DFT results

According to revPBE, a (10-10) film of AuCuSn2 (about 7 Å thick) has a work function of 4.06 eV.
According to GW (G0W0@PBEsol), cubic Al3GaN4 [#221] has a calculated band gap of 3.39 eV. Experimentally, Al3GaN4 (alloy, P63mc) has a band gap of 5.2 eV (film, doped, 295 K, photoluminescence).
According to PBE, a (1 1 1) slab of L12 Au3Li (9.2 Å film) (remark: doubtful) has a density of states within about 0.2 eV of the Fermi level of 0.289 states/eV per atom.
At the LDA level, a (1 1 0) slab of cubic LiAg2Ge [#225] (6.8 Å film) (remark: doubtful: it includes the strain energy of another functional's geometry) shows a surface energy of 0.98 J/m².
At the PBEsol level, Ge substituting for P in Ca3PCl3 [Pm-3m] (1 in 4) (remark: doubtful: it includes the strain energy of another functional's geometry) shows a substitution energy of 2.88 eV.
At the PBEsol level, tetragonal WGe2 [#139] shows a density of states within about 0.2 eV of the Fermi level of 0.281 states/eV per atom and a mean Fermi velocity of 4.631 10⁵ m/s.
At the r2SCAN+rVV10 level, a (11-20) slab of anti-CdCl2-type Y2C (10.7 Å film) shows a density of states within about 0.2 eV of the Fermi level of 0.816 states/eV per atom.
According to PBE, a (0 0 1) slab of cubic NbC (9.0 Å film) has a surface energy of 1.41 J/m². When NbC (Fm-3m) is measured, the mean surface energy is 2.35 J/m².
According to MS2, a (10-10) slab of trigonal Ag2F [#164] (7.5 Å film) has a density of states within about 0.2 eV of the Fermi level of 0.150 states/eV per atom.
According to HSE06@PBE, monoclinic PtPdSe2S2 [#7] has a calculated band gap of 0.80 eV.
According to r2SCAN, diamond-cubic Ge [Fd-3m] has a volume of 22.8 Å³ per atom. As measured, Ge (Fd-3m) has a volume of 22.63 Å³/atom (diffraction).
At the HSEsol level, the (11-20) surface of CdHgSeTe [P3m1] (4.5 Å film) shows a calculated band gap of 2.54 eV.
According to r2SCAN, monoclinic ScGa2Al3N6 [#8] has a hole mass (harmonic mean over directions) of 2.779 m_e.
At the LDA level, a 2D sheet of trigonal VPt3Se8 [#164] (1 layer) shows a net moment of 0.09 μB per atom.
According to PET-OMat-S (machine-learned potential), trigonal SrCd2Sb2 [#164] has a volume of 31.5 Å³ per atom. In the lab, it shows a volume of 30.04 Å³/atom (diffraction).
At the PET-OMat-S+D3(BJ) (machine-learned potential) level, the point defect P_Se in trigonal ZrTiS3Se [#156] (1 in 4) shows a substitution energy of 1.70 eV.
At the LDA level, orthorhombic HfTi2TaNb2N6 [#25] shows a density of states within about 0.4 eV of the Fermi level of 0.415 states/eV per atom.
According to r2SCAN, a neutral Ga vacancy (next to 1 Al, 2 S and 1 Se) in a sheet of AlGa5Se3S3 (36-atom cell) has a work function of 5.86 eV.
According to PBE, the (110) surface of In [I4/mmm] (4.9 Å film) has a surface energy of 0.41 J/m². Measurements on In (I4/mmm) find a mean surface energy of 0.674 J/m² (high temperature, near melting point).
According to PBEsol, the point defect V_Ge^{0} in tetragonal TiGeO4 [#113] (24-atom cell, from the pure elements) (remark: doubtful: it includes the strain energy of another functional's geometry) has a defect formation energy of 10.25 eV.
According to PW91, a (1 1 1) slab of diamond (C) (12.3 Å film, hydrogen-capped) has a surface energy relative to the bulk and H2 molecules of -1.034 J/m².
According to PET-OMAD-S (machine-learned potential), hexagonal ZrN [#194] has a volume of 11.7 Å³ per atom. Experiment gives ZrN (Fm-3m) a volume of 11.99 Å³/atom (diffraction).
At the PBE level, the (001) surface of Pt [Fm-3m] (4.0 Å film) shows a mean distance to the nearest neighbour of 2.740 Å, a distance between the film's outermost nuclei of 1.889 Å and a shortest distance between two atoms of 2.740 Å.
According to PBEsol, a thin (10-10)-oriented layer of Pd (about 9 Å thick, with Cu for the outermost Pd) has a density of states within about 0.2 eV of the Fermi level of 0.787 states/eV per atom.
According to PBEsol, the point defect Ga_Si (next to 3 Co, 1 Ni and 1 Si) in monoclinic HfCoNiSi2 [#12] (1 in 12) has a density of states within about 0.4 eV of the Fermi level of 0.628 states/eV per atom.
According to LDA, a 2D sheet of orthorhombic TaMoSe4 [#59] (2 layers) has a calculated band gap of 0.00 eV.
According to PET-OMat-S (machine-learned potential), a neutral H interstitial in Ga2O3 [P-1] (30-atom cell, Ga-rich) has a defect formation energy of 0.70 eV.
According to PBE, the point defect Bi_Sn in tetragonal Cd3SnTe4 [#123] (1 in 4) (remark: doubtful) has a density of states within about 0.4 eV of the Fermi level of 0.205 states/eV per atom.
According to r2SCAN, orthorhombic In4Ga4As3P5 [#38] has a volume of 23.8 Å³ per atom.
According to PBE, the point defect V_Te^{0} (next to 3 Sb and 3 Te) in rhombohedral GeSb2Te4 [#166] (28-atom cell, from the pure elements) has a defect formation energy of 0.65 eV.
At the r2SCAN+D3(BJ)-ATM level, monoclinic Li3Al2GaO6 [#12] shows an energy of formation of -2.74 eV per atom.
At the LDA (VWN) level, a 2D sheet of rhombohedral Sb2STe2 [#160] (1 layer) shows a calculated smallest direct gap of 0.859 eV.